crystal; space group; system; theory; remark; result; measured
Ta5Al; Cmmm; -; HSE; -; volume 17.7 Å³ per atom; -
ZrZnNi4; F-43m; at 2.5 GPa; HSE; -; density of states within about 0.2 eV of the Fermi level 0.440 states/eV per atom; -
CsRbCdCa2O4; Cm; -; GGA-PBEsol; -; calculated smallest direct gap 1.744 eV; -
Ga5As2Sb3; R3m; -; r²SCAN; -; "lattice constant a 4.211 Å; lattice constant c 51.58 Å; density 5.431 g/cm³; mean distance to the nearest neighbour 2.534 Å"; -
CuIrGa2; Fm-3m; -; PET-OMAD-S (machine-learned potential); without LO-TO splitting; top optical phonon 184 cm⁻¹; -
MgZn2O3; P3m1; +4.5% biaxial strain in (0001), no Poisson relaxation; rigid-ion Morse (force field); -; "energy relative to the unstrained cell 43.02 meV/atom; mean in-plane stress, positive in tension 11.65 GPa"; -
WIrCu; P4/nmm; -; HISS+SOC; -; density of states within about 0.2 eV of the Fermi level 0.509 states/eV per atom; -
CdHg3Zn2S6; P3m1; -; GGA-PBEsol; -; "shear modulus (Hill average) 19.80 GPa; Young's modulus (Hill average) 53.87 GPa; elastic constant C11 87.06 GPa; elastic constant C12 50.87 GPa; elastic constant C13 47.76 GPa"; -
Rb2AgIrCl6; P-3m1; -; DFT-LDA; -; mean electron mass 1.26 electron masses; -
SiSeH2; Cm; -; rVV10; -; calculated band gap 1.80 eV; -
Sc2RuAl; Fm-3m; -; HSE; doubtful: it includes the strain energy of another functional's geometry; energy of formation -0.65 eV per atom; -
AlB6N4P3; R3m; -; r²SCAN; doubtful: the gap is so narrow that the bands may be crossed or inverted; calculated band gap 0.04 eV; -
MgCdSi2As4; I-4; -; GGA-PBEsol; -; "elastic constant C13 53.32 GPa; elastic constant C33 78.35 GPa; elastic constant C44 41.57 GPa; Poisson's ratio (Hill average) 0.302; longitudinal speed of sound in a polycrystal 4.896 km/s; transverse speed of sound in a polycrystal 2.609 km/s"; -
InAl3P3As; Pmm2; -; HSE; -; calculated band gap 2.13 eV; -
AgCoSe2; I-42d; -; GGA-PBEsol; -; energy of formation -0.04 eV per atom; -
Pt9Al2In; P-3m1; -; r²SCAN; -; energy of formation -0.61 eV per atom; -
Hf3TiIn; Imm2; +1% axial strain in the [100] direction; GGA-PBEsol; -; lowest optical phonon at the zone centre (negative if imaginary) 53.13 cm⁻¹; -
Re6AlGe; Pm-3; -; HISS; without LO-TO splitting; top optical phonon 359 cm⁻¹; -
Ti3Ru4Cu; R-3m; -; PET-MAD-S 1.6 (machine-learned potential); -; bulk modulus 180 GPa; -
BaPtSb2; P2/m; at the lattice parameters of BaPtAs2; HISS+SOC; -; calculated band gap 0.00 eV; -
Ba2SeH2; P-3m1; P = 8 GPa; BLYP; -; "lowest optical phonon at the zone centre (negative if imaginary) 80.78 cm⁻¹; mean electronic relative permittivity 4.615; long-wavelength refractive index (mean over directions) 2.148; birefringence (extraordinary less ordinary index) -0.008"; -
Cu3Au-type HfIr3; -; -; revTPSS; -; volume 15.1 Å³ per atom; volume = 15.13 Å³/atom (diffraction)
CuSnO3; Pmma; -; PBEsol+DMFT; -; "largest lasting moment of a d shell in the paramagnet 0.923 μB; largest instantaneous moment of a d shell 0.970 μB"; -
BaSrScSbO6; Cm; -; r²SCAN; -; "lattice constant a 9.968 Å; lattice constant b 5.758 Å; lattice constant c 5.765 Å; density 5.998 g/cm³; mean distance to the nearest neighbour 2.144 Å; β of the conventional cell 125.3 °"; -